First-principles data

crystal  space group  case  theory  remark  result  expt.
CdSnS  P2_1/m, monoclinic  -  GGA-PBEsol  -  unit cell dimension a 6.226 angstrom; cell length b 4.005 angstrom; unit-cell edge length c 6.461 angstrom; D_calc 5.956 g/cm3; mean distance to the closest neighbouring atom 2.643 angstrom; average nearest-neighbor distance around Cd (CN = 6) 3.001 angstrom  -
Rb2KTcO4  I-4, tetragonal  at 7.5 GPa  r²SCAN  -  unit cell dimension a 6.261 angstrom; unit-cell edge length c 6.928 angstrom; D_calc 4.548 g/cm3; mean distance to the closest neighbouring atom 2.112 angstrom; shortest Rb nearest-neighbour distance 2.640 angstrom; distance from Rb to its farthest first-shell neighbor 2.759 angstrom  -
In3Al4P4As3  R3m, rhombohedral  at 1 GPa  HSE  -  unit cell dimension a 4.041 angstrom; unit-cell edge length c 69.50 angstrom; D_calc 4.059 g/cm3; mean distance to the closest neighbouring atom 2.438 angstrom; shortest P nearest-neighbour distance 2.350 angstrom; distance from P to its farthest first-shell neighbor 2.551 angstrom  -
InMoO4F  C2/m  -  r²SCAN  -  unit cell dimension a 9.123 angstrom; cell length b 7.111 angstrom; unit-cell edge length c 8.342 angstrom; D_calc 4.086 g/cm3; mean distance to the closest neighbouring atom 1.859 angstrom; interaxial angle β in the conventional cell 118.1 deg  -
KCaBr3  Cmcm, orthorhombic  -  HSE  -  unit cell dimension a 4.288 angstrom; cell length b 14.34 angstrom; unit-cell edge length c 10.79 angstrom; D_calc 3.192 g/cm3; mean distance to the closest neighbouring atom 2.983 angstrom; average nearest-neighbor distance around Br (CN = 2) 2.915 angstrom  -
Hf2TiSe4Te2  P3m1, trigonal  -  r2SCAN+D3(BJ)  -  unit cell dimension a 3.756 angstrom; unit-cell edge length c 19.15 angstrom; D_calc 6.925 g/cm3; mean distance to the closest neighbouring atom 2.674 angstrom; shortest Hf nearest-neighbour distance 2.642 angstrom; distance from Hf to its farthest first-shell neighbor 2.866 angstrom  -
InGa2P3  I-4m2  -2.4% biaxial strain in the (001) plane  r²SCAN  -  unit cell dimension a 3.855 angstrom; unit-cell edge length c 17.26 angstrom; D_calc 4.495 g/cm3; mean distance to the closest neighbouring atom 2.380 angstrom; shortest In nearest-neighbour distance 2.508 angstrom; distance from In to its farthest first-shell neighbor 2.508 angstrom  -
TaRu3Si2  P4/mmm, tetragonal  -  r²SCAN  -  unit cell dimension a 2.913 angstrom; unit-cell edge length c 9.492 angstrom; D_calc 11.14 g/cm3; mean distance to the closest neighbouring atom 2.538 angstrom  -
WO2  R3m  -  r2SCAN+D3(BJ)  -  unit cell dimension a 2.811 angstrom; unit-cell edge length c 14.97 angstrom; D_calc 10.49 g/cm3; mean distance to the closest neighbouring atom 2.033 angstrom; average nearest-neighbor distance around W (CN = 6) 2.033 angstrom  WO2 (δ, P21/c): density 10.82 g/cm³ (theoretical (X-ray) density)
Sr2Ag  Pnnm  at 1 GPa  r²SCAN  -  unit cell dimension a 7.296 angstrom; cell length b 7.698 angstrom; unit-cell edge length c 4.436 angstrom; D_calc 3.774 g/cm3; mean distance to the closest neighbouring atom 3.146 angstrom; shortest Ag nearest-neighbour distance 3.146 angstrom  -
CdHfN2  R-3m, rhombohedral  -0.8% biaxial strain in the (0001) plane  r²SCAN  -  unit cell dimension a 3.259 angstrom; unit-cell edge length c 16.35 angstrom; D_calc 10.56 g/cm3; mean distance to the closest neighbouring atom 2.268 angstrom; shortest Cd nearest-neighbour distance 2.454 angstrom; distance from Cd to its farthest first-shell neighbor 2.454 angstrom  -
Ga3AlP2As2  R3m  +3% biaxial strain in the (11-20) plane  r²SCAN  -  unit cell dimension a 4.010 angstrom; unit-cell edge length c 39.70 angstrom; D_calc 4.127 g/cm3; mean distance to the closest neighbouring atom 2.426 angstrom; shortest Al nearest-neighbour distance 2.423 angstrom; distance from Al to its farthest first-shell neighbor 2.476 angstrom  -
GaBrI2  P-1, triclinic  at 8 GPa  HSE06+D3  -  unit cell dimension a 6.482 angstrom; cell length b 6.563 angstrom; unit-cell edge length c 7.240 angstrom; D_calc 6.022 g/cm3; mean distance to the closest neighbouring atom 2.392 angstrom; shortest Br nearest-neighbour distance 2.280 angstrom  -
InAlPAs  P3m1, trigonal  -  r²SCAN  -  unit cell dimension a 4.080 angstrom; unit-cell edge length c 13.46 angstrom; D_calc 4.238 g/cm3; mean distance to the closest neighbouring atom 2.459 angstrom; shortest In nearest-neighbour distance 2.529 angstrom; distance from In to its farthest first-shell neighbor 2.644 angstrom  -
AuSbTe  C2/c, monoclinic  -  r²SCAN  doubtful: two programs disagree under PBEsol  unit cell dimension a 12.10 angstrom; cell length b 4.669 angstrom  a = 11.947, b = 4.481, c = 12.335 Å (single crystal, single-crystal X-ray diffraction, on the paper's own axes)
In4Sb3P  Cm, monoclinic  -1% uniaxial strain along [001]  r²SCAN  -  unit cell dimension a 16.75 angstrom; cell length b 4.537 angstrom; unit-cell edge length c 7.723 angstrom; D_calc 5.453 g/cm3; mean distance to the closest neighbouring atom 2.701 angstrom; shortest Sb nearest-neighbour distance 2.774 angstrom  -
InAlTe2  Cm, monoclinic  -  HSE  -  unit cell dimension a 6.901 angstrom; cell length b 12.70 angstrom; unit-cell edge length c 6.869 angstrom; D_calc 5.051 g/cm3; mean distance to the closest neighbouring atom 2.767 angstrom; interaxial angle β in the conventional cell 119.9 deg  -
CaAgZnSi2  I-4m2, tetragonal  -  r²SCAN  -  unit cell dimension a 4.190 angstrom; unit-cell edge length c 10.48 angstrom; D_calc 4.865 g/cm3; mean distance to the closest neighbouring atom 2.583 angstrom  -
powellite (CaMoO4)  -  -1% biaxial strain in the (001) plane  r²SCAN  -  unit cell dimension a 5.174 angstrom; unit-cell edge length c 11.47 angstrom; D_calc 4.326 g/cm3; mean distance to the closest neighbouring atom 1.885 angstrom; shortest Ca nearest-neighbour distance 2.434 angstrom; distance from Ca to its farthest first-shell neighbor 2.447 angstrom  unstrained CaMoO4 (I41/a): a = 5.23, c = 11.44 Å; unstrained CaMoO4 (tetragonal 4/m, I41/a): density 4255 kg/m³, or 4.255 g/cm³ (single crystal)
cristobalite-type AlPO4  I-4  -1% biaxial strain in the (001) plane  HSE  -  unit cell dimension a 5.037 angstrom; unit-cell edge length c 7.440 angstrom; D_calc 2.146 g/cm3; mean distance to the closest neighbouring atom 1.555 angstrom; shortest P nearest-neighbour distance 1.519 angstrom; distance from P to its farthest first-shell neighbor 1.519 angstrom  unstrained AlPO4 (berlinite, P3121): density 2.57 g/cm³
KAlGe  P-6m2  -  r²SCAN  -  unit cell dimension a 4.260 angstrom; unit-cell edge length c 5.511 angstrom; D_calc 2.660 g/cm3; mean distance to the closest neighbouring atom 2.871 angstrom  -
LaYO3  P-3m1, trigonal  -  r²SCAN  -  unit cell dimension a 3.798 angstrom; unit-cell edge length c 11.98 angstrom; D_calc 6.119 g/cm3; mean distance to the closest neighbouring atom 2.350 angstrom; shortest La nearest-neighbour distance 2.308 angstrom; distance from La to its farthest first-shell neighbor 2.684 angstrom  -
Cu3AsSe4  P-43m, cubic  at 0.5 GPa  r²SCAN  -  unit cell dimension a 5.544 angstrom; D_calc 5.667 g/cm3; mean distance to the closest neighbouring atom 2.389 angstrom  Cu3AsSe4 (sphalerite) at ambient pressure: density 5.61 g/cm³ (experimental)
MgZn3O4  P-4m2, tetragonal  -  r²SCAN  -  unit cell dimension a 3.232 angstrom; unit-cell edge length c 9.065 angstrom; D_calc 4.989 g/cm3; mean distance to the closest neighbouring atom 1.970 angstrom  -
Ti4Ni4In2BiSb  I-4, tetragonal  -1% biaxial strain in the (001) plane  HSE  -  unit cell dimension a 5.854 angstrom; unit-cell edge length c 11.94 angstrom; D_calc 8.007 g/cm3; mean distance to the closest neighbouring atom 2.527 angstrom; shortest Ti nearest-neighbour distance 2.498 angstrom; distance from Ti to its farthest first-shell neighbor 3.058 angstrom  -
Ti4V2CN  P-3m1, trigonal  -  r²SCAN  -  unit cell dimension a 2.932 angstrom; unit-cell edge length c 13.97 angstrom; D_calc 5.099 g/cm3; mean distance to the closest neighbouring atom 2.268 angstrom  -
NaAg3HfS4  P-43m, cubic  -  r²SCAN  -  unit cell dimension a 6.108 angstrom; D_calc 4.762 g/cm3; mean distance to the closest neighbouring atom 2.520 angstrom; shortest S nearest-neighbour distance 2.415 angstrom; distance from S to its farthest first-shell neighbor 2.874 angstrom  -
TaNb3Mo4  Pmmm, orthorhombic  -  r²SCAN  -  unit cell dimension a 3.218 angstrom; cell length b 4.551 angstrom; unit-cell edge length c 9.101 angstrom; D_calc 10.51 g/cm3; mean distance to the closest neighbouring atom 2.783 angstrom; shortest Mo nearest-neighbour distance 2.780 angstrom  -
Ba2GaNbO6  Fm-3m  +1.5% biaxial strain in the (111) plane  r²SCAN  -  unit cell dimension a 8.124 angstrom; D_calc 6.609 g/cm3; mean distance to the closest neighbouring atom 2.184 angstrom; shortest Nb nearest-neighbour distance 2.013 angstrom; distance from Nb to its farthest first-shell neighbor 2.013 angstrom; lattice strain Δd/d0 of the (111) planes -0.790 %  -
LiVCoAl  F-43m, cubic  -  HSE  -  unit cell dimension a 5.689 angstrom; D_calc 5.189 g/cm3; mean distance to the closest neighbouring atom 2.463 angstrom; average nearest-neighbor distance around V (CN = 8) 2.463 angstrom  -
TeSe2  C2, monoclinic  +1.6% uniaxial strain along [010]  HSE06+D3  -  unit cell dimension a 7.963 angstrom; cell length b 4.447 angstrom; unit-cell edge length c 5.198 angstrom; D_calc 5.152 g/cm3; mean distance to the closest neighbouring atom 2.440 angstrom; shortest Se nearest-neighbour distance 2.381 angstrom  -
FrCsPb2F6  Fm-3m  -  HSE  -  unit cell dimension a 9.755 angstrom; D_calc 6.328 g/cm3; mean distance to the closest neighbouring atom 2.641 angstrom; shortest Pb nearest-neighbour distance 2.439 angstrom; distance from Pb to its farthest first-shell neighbor 2.439 angstrom  -